Crystal & Space group & System & Method & V/N [Å3/atom] & measured \\
\hline
GaBAs2 & R3m & - & PBEsol & 17.9 & - \\
ordered Cd$_{0.5}$Zn$_{0.5}$Se & No. 160 & - & PBEsol & 25.1 & - \\
V$_2$PBr & No. 38 & at 10 GPa & PET-OMat-S (machine-learned potential) & 14.3 & - \\
K$_3$Ta$_2$NbO$_9$ & No. 123 & -1% equibiaxial strain in (110) & PBEsol & 12.5 & - \\
AsF5 & I4/m & -0.8% biaxial strain in the (001) plane & LDA & 11.7 & unstrained AsF5 (P63/mmc): volume 15.42 Å³/atom (diffraction) \\
monoclinic NaOH & P21/m & -1% uniaxial strain along [100] & PET-OMat-S (machine-learned potential) & 11.2 & unstrained NaOH (P21/m): volume 10.98 Å³/atom (diffraction) \\
normal spinel MgGa$_2$O$_4$ & - & +4.5% equibiaxial strain in (001) & revPBE & 11.6 & - \\
BeZnSe$_2$ & No. 156 & - & PW91 & 20.3 & - \\
In$_2$B$_4$NSb$_5$ & No. 156 & - & PET-OMAD-S (machine-learned potential) & 19.8 & - \\
Ti$_3$Co$_2$NiSi$_3$ & No. 38 & uniaxially strained by -1.5% along [100] & PBEsol & 12.6 & - \\
ScPb2PS6 & Fm-3m & at 4 GPa & MACE-MPA-0 (machine-learned potential) & 20.4 & - \\
Ag11CuSn4 & Pmm2 & +1.2% biaxial strain in the (001) plane & PET-MAD-S 1.6 (machine-learned potential) & 18.6 & - \\
MoN & No. 139 & - & optB88-vdW & 11.8 & MoN (P63mc): volume 10.01 Å³/atom (diffraction) \\
Tb$_2$Mn$_{12}$Si$_7$ & No. 174 & - & PBE & 13.8 & - \\
ordered Al$_{0.5}$Ga$_{0.5}$P & No. 156 & +1% equibiaxial strain in (0001) & PBE & 21.2 & - \\
LiPd2Sb & Fm-3m & - & PET-OMat-S (machine-learned potential) & 16.2 & - \\
rock-salt ZnO & - & uniaxially strained by +2% along [110] & rigid-ion Morse (force field) & 9.1 & unstrained ZnO (P63mc): volume 11.90 Å³/atom (293 K, diffraction) \\
ScGaTa2O8 & Imm2 & - & PBE & 11.7 & - \\
Hf$_4$CN$_3$ & No. 65 & - & PBEsol & 11.6 & - \\
In$_3$AlP$_3$Sb & No. 38 & - & PET-OMat-S (machine-learned potential) & 22.1 & - \\
GePt$_3$S$_4$ & No. 47 & - & PBE & 20.2 & - \\
CsHgIBr$_2$ & No. 123 & - & PBE & 39.5 & - \\
K$_2$TaNbO$_6$ & No. 99 & +1% equibiaxial strain in (001) & SevenNet-l3i5 (machine-learned potential) & 13.5 & - \\
SnSi2Ge3 & Imm2 & -2% uniaxial strain along [010] & MACE-MPA-0 (machine-learned potential) & 23.6 & - \\